Calculated properties

crystal; space group; functional; volume per atom [Å3/atom]; measured
rhombohedral Sr2YTaO6; R-3; r²SCAN; 14.2; Sr2YTaO6 (P21/c): volume 14.04 Å³/atom (293 K, diffraction)
trigonal Li3LaCrN3; P-31m; r²SCAN; 11.3; -
Dy2W3O12; C2/c; r²SCAN; 13.4; volume 13.48 Å³/atom (diffraction)
orthorhombic YRh3Ga2; Imma; r²SCAN; 16.8; -
chalcostibite CuSbS2; Pnma; r²SCAN+rVV10; 20.5; volume 20.69 Å³/atom (diffraction)
Na4Co3Mn2O10; P-1; r²SCAN+U; 10.1; -
C5H6OS2; P21; r²SCAN+D4; 11.8; -
orthorhombic CsNa2Sb; Pmmn; r²SCAN; 39.2; -